Simulation summary

r2SCAN gives AuGaSTe (space group Fmmm) (at 1 GPa) a calculated VBM–CBM gap of 0.00 eV.
GW (G0W0@PBE) gives MgZnO2 (space group P3m1) (-0.8% uniaxial strain along [0001]) a calculated VBM–CBM gap of 3.43 eV. Experiment gives MgZnO2 (alloy, P63mc) a band gap of 4.5 eV (film).
PBEsol predicts that NaMnF3 (space group Pm-3m) (remark: doubtful) has a calculated VBM–CBM gap of 1.03 eV.
HSE06@PBE predicts that GeSi₇ (space group No. 25) (under 3 GPa) has a calculated VBM–CBM gap of 1.01 eV.
r2SCAN gives MgHfHg₆ (space group No. 187) (uniaxially strained by -1.5% along [0001]) a calculated VBM–CBM gap of 0.00 eV.
HSE06 predicts that HgZn₅Se₂Te₄ (space group No. 156) has a calculated VBM–CBM gap of 1.24 eV.
HSE06@PBE gives MgSnS₂ (space group No. 129) (under 2 GPa) a calculated VBM–CBM gap of 0.97 eV.
HSE06@PBE gives Cs2RbPb3I9 (space group P-3m1) a calculated VBM–CBM gap of 1.87 eV.
HSE06 predicts that La₂ScAlO₆ (space group No. 12) ((100) in-plane biaxial strain of +3%, no out-of-plane cell relaxation) has a calculated VBM–CBM gap of 5.22 eV.
PBE+SOC gives Ga2AsBr (space group R3m) (+1% biaxial strain in the (0001) plane, other dimensions held) a calculated VBM–CBM gap of 1.06 eV.
GW (G0W0@PBE) gives SnSiO₄ (space group No. 65) ((001) biaxial strain, ε = +2.4%) a calculated VBM–CBM gap of 3.75 eV.
B3LYP predicts that In3Ga2P3As2 (space group R3m) (at 3 GPa) has a calculated VBM–CBM gap of 1.32 eV.
PBE predicts that Mg3Zn5O8 (space group P3m1) (+3% uniaxial strain along [1-100], other dimensions held) has a calculated VBM–CBM gap of 1.26 eV.
HSE06@PBE predicts that GaAl₂Sb₃ (space group No. 9) has a calculated VBM–CBM gap of 1.51 eV.
PBE predicts that SnSi2Ge3 (space group Cc) (+0.75% biaxial strain in the (001) plane) has a calculated VBM–CBM gap of 0.23 eV.
PBE gives Ba₂BiNbO₆ (space group No. 123) a calculated VBM–CBM gap of 0.00 eV. In experiments on Ba2BiNbO6 (double perovskite, R-3), the band gap is 2.8 eV (film, 300 K, UV-vis-NIR absorption).
PBE gives MgCd₃S₄ (space group No. 38) (uniaxial strain ∥ [001]: -4.5%, transverse dimensions constant) a calculated VBM–CBM gap of 1.52 eV.
MS2 predicts that Ge₃SiO₈ (space group No. 71) has a calculated VBM–CBM gap of 2.26 eV.
PBE gives LiFePO₄ (space group No. 62) ((100) in-plane biaxial strain of +1.6%, no out-of-plane cell relaxation) (remark: not the ground state) a calculated VBM–CBM gap of 0.35 eV.
PW91 predicts that cubic CaSnO₃ has a calculated VBM–CBM gap of 1.34 eV. As measured, CaSnO3 (orthorhombic perovskite, Pnma) has a band gap of 4.4 eV.
r2SCANh gives Si2N2O (space group Cmc21) a calculated VBM–CBM gap of 6.36 eV.
GW (G0W0@PBE) gives zinc-blende GaN ((110) biaxial strain, ε = -1.2%) a calculated VBM–CBM gap of 2.98 eV. Experiment gives unstrained GaN (F-43m) a band gap of 3.28 eV.
HSE06 gives TiSi₂O₆ (space group No. 21) a calculated VBM–CBM gap of 5.97 eV.
HSE06@PBE gives a sheet of InGaSSe (+2.4% uniaxial strain in its plane, at right angles to a shortest lattice vector) a calculated VBM–CBM gap of 2.01 eV.